crystal; symmetry; system; experiment; functional; remark; result
dysprosium magnesium silicide DyMgSi; Pnma; -; -; r2SCAN meta-GGA; "4f moments left out; the magnetic order is undecided"; "maximum local magnetic moment 0.11 μB; net magnetization 0.06 T; unsigned degree of spin polarisation at EF 22 %; min(E_non-FM) − EFM 3 meV per magnetic atom"
intermetallic CaAl4; I4/mmm; -; -; GGA-PBE; -; total magnetic moment per atom 0.00 μB per atom
(110) intermetallic LiAl surface; Pm-3m; -; -; r2SCAN+rVV10; -; work function Φ 3.50 eV
10 µm thick 2H-BP layer with a doping concentration of 2 × 10¹⁵ cm⁻³; -; -; -; PBE electron-phonon scattering with PBE bands corrected to HSE06, in an energy-diffusion equation; -; electron drift velocity vd at breakdown 1.05 10⁷ cm/s
(010) intermetallic NdMg2Ni surface; Cmcm; -; -; RPBE; -; RPBE E_ads(N2, molecular) -0.41 eV
potassium nickel selenide KNi4Se2; Cmmm; -; -; GGA-PBE; -; cell volume per atom 17.5 A^3/atom
sodium samarium erbium chloride Na3Sm2Er3Cl18; P-6; element: Na, temperature: 600, vacancies: 2; -; PET-OMat corrected by r2SCAN+rVV10, by classical dynamics; an upper limit; "log₁₀ Dtr of Na (or upper bound) at 600 K for a vacancy fraction of 2% on its sublattice (classical MD, DFT-corrected potential) -4.91 cm²/s; log₁₀ of the 600 K Na ionic conductivity σ (Na vacancy fraction 2%, may be an upper limit) -0.16 log₁₀ of S/cm"
AlIn3P4 on −0.5%-strained AlGa3As2Sb2 (anion first, with Zn–Se pairs); -; -; -; PBE; positive if it keeps its carrier in the second material; conduction band edge discontinuity at the interface -0.272 eV
strontium calcium oxide SrCa4O5; R-3m; -; -; an optimally tuned hybrid (PBE-based, with a spin-orbit correction); -; computed optimally tuned hybrid-functional separation between the lowest direct gap and the fundamental gap 0.36 eV
Y2GeI2; R-3m; -; -; optB86b-vdW; -; cell volume per atom 32.0 A^3/atom
Y2CI2; R-3m; -; -; r2SCAN+rVV10; -; interlayer slip barrier per unit area 1.04 meV Å⁻²
gadolinium nickel aluminum carbide Gd2Ni2AlC; Immm; -; -; r2SCAN meta-GGA; -; computed Eg 0.00 eV
RaPtSi; P-6m2; -; -; r2SCAN meta-GGA; -; "ρ_calc 9.28 g/cm³; decomposition energy (negative if stable) 194 meV atom⁻¹; atomisation energy per atom 4.69 eV per atom; DOS(EF) 0.81 per eV per atom"
32 nm Si layer doped with 6×10²⁰ cm⁻³ P on a substrate doped with 3×10¹⁷ cm⁻³ B after annealing at 1220 °C for 0.005 s; -; -; -; r2SCAN solubility by mass action in a pair-diffusion simulation; -; active dopant concentration at the surface 30.6 10¹⁹ cm⁻³
tiemannite (HgSe); -; -; volume = 28.07 Å³/atom (diffraction); GGA-PBE; -; cell volume per atom 30.7 A^3/atom
(211) SrSiO3 surface; Pm-3m; -; -; r2SCAN+rVV10; -; surface formation energy 0.82 J/m2
AgI; Fm-3m; -; "AgI (iodargyrite, P63mc): density = 5.69 g/cm³ (measured specific gravity); AgI (phase not stated): cohesive energy = 108.3 kcal/mol, or 2.348 eV per atom (experimental atomization energy per formula unit)"; r2SCAN+rVV10; -; "ρ_calc 6.97 g/cm³; decomposition energy (negative if stable) 13 meV atom⁻¹; atomisation energy per atom 2.57 eV per atom"
(211) intermetallic Pd2ZrIn surface; Fm-3m; -; -; r2SCAN meta-GGA; -; surface formation energy 1.62 J/m2
thorium palladium silicide ThPd2Si2; I4/mmm; -; -; r2SCAN meta-GGA; -; cell volume per atom 17.9 A^3/atom
rubidium indium oxide Rb4In2O3; C2/m; (110) slab; -; HSE06, with the vacuum from r2SCAN+rVV10; -; "ionisation potential at the HSE06 level 1.93 eV; HSE06 electron affinity 0.52 eV"
indium aluminum oxide InAlO3; C2/m; -; -; r2SCAN+U, scaled to measurement; -; r2SCAN+U ²E → ⁴A₂ transition energy of Mn⁴⁺ 1.91 eV
intermetallic Ca2Pt2Cd; Immm; -; -; r2SCAN meta-GGA; -; "ρ_calc 8.71 g/cm³; decomposition energy (negative if stable) -25 meV atom⁻¹; atomisation energy per atom 4.21 eV per atom; DOS(EF) 0.40 per eV per atom"
Ge-containing Si(001) at −4% strain in equilibrium with a reservoir of Te at Δμ = −0.35 eV; -; -; -; LDA; -; "E_surf 0.765 J/m2; distance to the nearest phase boundary 0.55 eV; energy of segregation -0.0273 eV"
CuInP2S6; Cc; -; -; DFT-LDA; -; ρ_calc 3.71 g/cm³